Simulation summary

GGA-PBE predicts that the (010) surface of Ta2AsP (space group Imm2) (5.1 Å film) has a density of states within about 0.2 eV of the Fermi level of 0.823 states/eV per atom. LDA gives Ni3C (space group R-3c) a density of states within about 0.2 eV of the Fermi level of 0.646 states/eV per atom. GGA-PBEsol predicts that a (001)-oriented surface of Mo (15.8 Å thick film) has a density of states within about 0.2 eV of the Fermi level of 0.874 states/eV per atom. GGA-PBEsol predicts that a (001)-oriented surface of FeSi-type CrSi (6.8 Å thick film) (remark: doubtful) has a density of states within about 0.2 eV of the Fermi level of 0.908 states/eV per atom. GGA-PBEsol predicts that a (111) film of Au (~7 Å thick, outermost Au replaced by Pd) (remark: doubtful) has a density of states within about 0.2 eV of the Fermi level of 1.445 states/eV per atom. GGA-PBEsol predicts that a (110) film of Rh (about 13 Å thick, with Ru for the outermost Rh) has a density of states within about 0.2 eV of the Fermi level of 1.473 states/eV per atom. GGA-PBE predicts that hcp Re has a density of states within about 0.2 eV of the Fermi level of 0.807 states/eV per atom. GGA-PBEsol gives orthorhombic CoCuO4 (space group No. 65) a density of states within about 0.2 eV of the Fermi level of 0.710 states/eV per atom, a spin polarisation near the Fermi level of -16.70 % and a largest spin moment on one atom of 0.906 μB. LDA gives the (110) surface of B2 ScAg (space group Pm-3m) (7.3 Å film) a density of states within about 0.2 eV of the Fermi level of 1.256 states/eV per atom. GGA-PBEsol predicts that a (110)-oriented surface of β′-MgAg (11.6 Å thick film) has a density of states within about 0.2 eV of the Fermi level of 0.342 states/eV per atom. GGA-PBEsol gives a (110)-oriented surface of cubic HfCoSi (space group No. 216) (4.0 Å thick film) a density of states within about 0.2 eV of the Fermi level of 0.866 states/eV per atom and a largest spin moment on one atom of 0.000 μB. GGA-PBE predicts that orthorhombic MnP has a density of states within about 0.2 eV of the Fermi level of 0.525 states/eV per atom, a spin polarisation near the Fermi level of -49.27 % and a largest spin moment on one atom of 1.491 μB. When it is measured, the ordered moment is 1.29 μB (for Mn). vdW-DF-C09 predicts that a (001)-oriented surface of orthorhombic Ta2NbSi6 (space group No. 21) (19.8 Å thick film) has a density of states within about 0.2 eV of the Fermi level of 0.569 states/eV per atom. PBE+D3(BJ) gives a sheet of monoclinic PdTa2S2Se4 (space group No. 12) (1 ML) a density of states within about 0.2 eV of the Fermi level of 0.163 states/eV per atom. LDA predicts that a (110) film of PtFe (~8 Å thick, outermost Fe replaced by Co) has a density of states within about 0.2 eV of the Fermi level of 1.241 states/eV per atom, a spin polarisation near the Fermi level of -46.37 % and a largest spin moment on one atom of 2.838 μB. rSCAN predicts that a (110) film of Ta (ca. 14 Å thick) has a density of states within about 0.2 eV of the Fermi level of 1.180 states/eV per atom.